Calculated properties

## rhombohedral Ru2Pt (R32)
r²SCAN results
V/N: 14.1 Å³/atom

## Hf2RuCu (Fm-3m), +1.6% uniaxial strain along [110]
HSE06 results
V/N: 17.1 Å³/atom

## rhombohedral In2Ga2N3Sb (R3m), at 8 GPa
PBEsol results
V/N: 15.9 Å³/atom

## monoclinic CdHg2ZnTe3S (Cm)
MACE-MPA-0 (machine-learned potential) results
V/N: 32.5 Å³/atom

## monoclinic PtSiO3 (C2/m)
rVV10 results
V/N: 12.4 Å³/atom

## rock-salt niobium monocarbide, under uniaxial strain of +2.25% in the [111] direction
MEAM (force field) results
V/N: 12.0 Å³/atom
measured: unstrained NbC (Fm-3m): volume = 11.16 Å³/atom (diffraction)

## rhombohedral ordered AlP0.75Sb0.25 (R3m)
r²SCAN-L results
V/N: 22.3 Å³/atom

## trigonal RbMgTeI (P3m1)
LDA results
V/N: 37.4 Å³/atom

## tetragonal Hf3Ru2Ni (P4/mmm)
r²SCAN+rVV10 results
V/N: 16.4 Å³/atom

## Pd2PtCu (P4/mmm)
r²SCAN results
V/N: 14.2 Å³/atom

## orthorhombic LaInSb2Te6 (Imm2)
PBEsol results
V/N: 32.2 Å³/atom

## trigonal CrHfAs2 (P-3m1), under biaxial strain of +1% in the (0001) plane
HSEsol results
V/N: 18.3 Å³/atom

## TiPtCuZn (I-4m2)
vdW-DF results
V/N: 15.1 Å³/atom

## monoclinic Hg2AtBr3 (Cm)
r²SCAN+D3(BJ) results
V/N: 35.1 Å³/atom

## tetragonal Ta2NbWGe2Si6 (I4mm)
BEEF-vdW results
V/N: 14.9 Å³/atom

## rhombohedral CaHOF (R3m), under biaxial strain of -0.8% in the (0001) plane
HSE06 results
V/N: 13.7 Å³/atom

## orthorhombic Ba2CuAgGe6 (Amm2)
rev-vdW-DF2 results
V/N: 23.2 Å³/atom

## CaMg2As2O8 (P-3)
r²SCAN results
V/N: 14.6 Å³/atom

## chalcopyrite copper indium diselenide, under biaxial strain of +2.4% in the (110) plane
r²SCAN+rVV10 results
V/N: 24.9 Å³/atom
measured: unstrained CuInSe2 (I-42d): volume = 24.29 Å³/atom (diffraction)

## orthorhombic ZrCu2In (Pmmm)
HISS results
V/N: 16.9 Å³/atom
measured: ZrCu2In (Fm-3m): volume = 16.15 Å³/atom (diffraction)

## monoclinic AuAlS2 (C2/c), under biaxial strain of -0.75% in the (001) plane
PET-OMat-S (machine-learned potential) results
V/N: 19.3 Å³/atom

## BaPdGe3 (I4mm), at 2 GPa
r²SCAN-L results
V/N: 21.6 Å³/atom

## cubic Co2GaGe (Fm-3m), under biaxial strain of +3% in the (001) plane
HSEsol results
V/N: 11.9 Å³/atom

## cubic SrAg5 (F-43m), at 1 GPa
PET-OMat-S (machine-learned potential) results
V/N: 21.1 Å³/atom
measured: SrAg5 (P6/mmm) at ambient pressure: volume = 21.47 Å³/atom (diffraction)